Computed values

| Compound | Symmetry | observed | Method | Average volume per atom [Å^3/atom] |
|---|---|---|---|---|
| Cs$_2$HfF$_6$ (cesium hexafluorohafnate) | P$\bar{3}$m1 | volume 19.65 Å³/atom (diffraction) | MACE-MPA-0 (machine-learned potential) | 21.1 |